How well do first-principles methods describe PbGeTeO6 (P312)?

Lattice constant a
- calculated, HSE: 5.09 Å
- calculated, r²SCAN: 5.102 Å
- experiment: 5.089 Å (powder, X-ray diffraction)
- experiment: 5.088 Å (trigonal layered, ordered Ge/Te octahedra, powder X-ray diffraction)

Static dielectric constant
- calculated, GGA-PBEsol: 16.97
- calculated, r²SCAN: 16.92
- experiment: 21 (trigonal layered, ordered Ge/Te octahedra, ceramic, along c, 300 K, dielectric measurement)

Lattice constant c
- calculated, HSE: 5.511 Å
- calculated, r²SCAN: 5.481 Å
- experiment: 5.448 Å (trigonal layered, ordered Ge/Te octahedra, powder X-ray diffraction)
- experiment: 5.449 Å (powder X-ray diffraction)
- experiment: 5.449 Å (powder, X-ray diffraction)